First-principles data

Within r2SCAN, monoclinic MnFe3Au2C2 (Pm) is found to have a volume of 11.7 Å³ per atom. Within rVV10, rhombohedral CS2 (R-3c) (at 4 GPa) (remark: without LO-TO splitting) is found to have a highest Γ-point phonon frequency of 1535 cm^-1. Experimentally, CS2 (Cmce) at ambient pressure has a highest zone-centre phonon of 1530 cm⁻¹ (ATR infrared). tetragonal Zr2CN (I41/amd) (on the lattice of Ti2CN) was studied in HISS, where its theoretical energy gap equals 0.00 eV. Within DD-RSH-CAM, rhombohedral MgIn2PbCl6 (R3) is found to have a theoretical minimum vertical band gap of 4.936 eV. Within B1WC, tetragonal KLiZnS2 (I-4m2) is found to have a theoretical energy gap of 3.54 eV. double perovskite Sr2AlNbO6 was studied in r2SCAN+D3(BJ)-ATM, where its static ε_r equals 24.8. As measured, Sr2AlNbO6 (Fm-3m) has a static permittivity of 25 (ceramic, microwave frequency). monoclinic TaTi3Si4 (Pm) was studied in SevenNet-l3i5 (machine-learned potential), where its bulk modulus K equals 161 GPa. Within MACE-MPA-0 (machine-learned potential), HfZrPtN (P-6m2) is found to have a C44 of 62.83 GPa, a Poisson's ratio ν_H in the Hill approximation of 0.349, a longitudinal acoustic velocity (polycrystalline average) of 4.233 km s⁻¹, a speed of sound (shear waves, polycrystal) of 2.037 km s⁻¹ and a Θ_D (elastic) of 273.0 K. Within r2SCAN, triclinic ordered Si0.625Ge0.375 (P1) (remark: without LO-TO splitting) is found to have a highest Γ-point phonon frequency of 442 cm^-1. Within r2SCAN, monoclinic K2PbZrTe4 (P2/m) is found to have a lowest zone-centre optic mode frequency (negative when imaginary) of 39.06 cm^-1. Within PBEsol, RbNaTeCl6 (P312) (-2.4% uniaxial strain along [1-100]) is found to have a lowest zone-centre optic mode frequency (negative when imaginary) of 17.71 cm^-1, a direction-averaged optical dielectric constant of 2.897 and a long-wavelength refractive index n_∞ averaged over polarisation directions of 1.702. Within PBEsol, rhombohedral Sc2BaSnO6 (R3) (remark: without LO-TO splitting) is found to have a highest Γ-point phonon frequency of 672 cm^-1. Within optB88-vdW, Ir2NiPt2 (R-3m) is found to have an electronic DOS in a window of about ±0.2 eV centered on the Fermi energy of 1.457 states/eV per atom, an electron spin polarization in an energy window around E_F of -17.13 % and a maximum site-projected spin moment of 0.365 μ_B. Within optB88-vdW, hexagonal CdS (P63mc) is found to have a theoretical energy gap of 1.04 eV. Measurements on CdS (cubic, F-43m) find a band gap of 2.41 eV. HfPtCu2 (P4/mmm) was studied in HSE06, where its bulk modulus K equals 151 GPa. Within HSE06, rhombohedral ordered HgSe0.5Te0.5 (R3m) (+4.5% biaxial strain in the (11-20) plane, other dimensions held) is found to have a strain energy E_s of 37.59 meV atom⁻¹ and an avg. in-plane stress (+ = tension) of 3.692 GPa. rhombohedral KNS3 (R3m) was studied in HSE06, where its theoretical energy gap equals 0.37 eV. Within PBEsol+DMFT, cubic ScNbCo4 (F-43m) (+1% biaxial strain in the (110) plane) is found to have a largest long-lived d-shell local moment in the paramagnetic state of 0.252 μ_B, a largest instantaneous d-shell moment m_inst of 1.775 μ_B and a quasiparticle mass enhancement of 1.441. orthorhombic AlBP2 (Pmn21) was studied in LDA, where its volume equals 15.3 Å³ per atom. Within SevenNet-l3i5+D3(BJ) (machine-learned potential), rhombohedral ordered Cd0.8Zn0.2S (R3m) is found to have a C44 of 11.43 GPa, a Poisson's ratio ν_H in the Hill approximation of 0.394, a longitudinal acoustic velocity (polycrystalline average) of 4.157 km s⁻¹, a speed of sound (shear waves, polycrystal) of 1.741 km s⁻¹ and a Θ_D (elastic) of 203.2 K. tetragonal AgCdAsO4 (I-4) was studied in HSE06 (remark: doubtful: two programs disagree under PBEsol), where its lattice constant c equals 9.653 angstrom. tetragonal MgTaAu2 (P4/mmm) was studied in LAK, where its E_f equals -0.16 eV atom⁻¹. orthorhombic BaSi2 (Pnma) (-3% uniaxial strain along [010], other dimensions held) was studied in r2SCAN, where its theoretical energy gap equals 0.99 eV. In experiments on unstrained BaSi2 (Pnma), the band gap is 1.3 eV. orthorhombic ScIrGa2 (Cmcm) (at 6 GPa) was studied in r2SCAN+SOC, where its electronic DOS in a window of about ±0.2 eV centered on the Fermi energy equals 0.519 states/eV per atom. Within PBEsol, orthorhombic Rb2AuBr (Cmcm) (remark: doubtful: the gap is so narrow that the bands may be inverted) is found to have an orientationally averaged effective hole mass (harmonic average) of 0.777 m_e. tetragonal CsPbI3 (I4/mcm) was studied in DD-r2SCANH, where its theoretical minimum vertical band gap equals 2.588 eV. Within PBEsol, Hf2VSe4Te2 (P3m1) is found to have a theoretical energy gap of 0.00 eV. Within RPA@r2SCAN, TeAsBr (P63mc) is found to have an E_f of -0.28 eV atom⁻¹. Within DD-RSH-CAM, wurtzite-derived Zn2PN3 (-2% uniaxial strain along [100]) is found to have a theoretical minimum vertical band gap of 5.762 eV. tetragonal Nb2VSi2 (P4/mbm) was studied in r2SCAN, where its intrinsic resistivity at 300 K equals 47.7 μΩ-cm. Within HISS, tetragonal CuBS2 (I-42d) (+0.75% biaxial strain in the (100) plane) is found to have a theoretical energy gap of 3.29 eV. Experiment gives unstrained CuBS2 (I-42d) a band gap of 3.61 eV (powder, UV-Vis diffuse reflectance). orthorhombic ordered Cs0.25K0.25Rb0.5BrF (Amm2) was studied in PBEsol, where its longitudinal acoustic velocity (polycrystalline average) equals 2.821 km s⁻¹, its speed of sound (shear waves, polycrystal) equals 1.359 km s⁻¹ and its Θ_D (elastic) equals 152.1 K.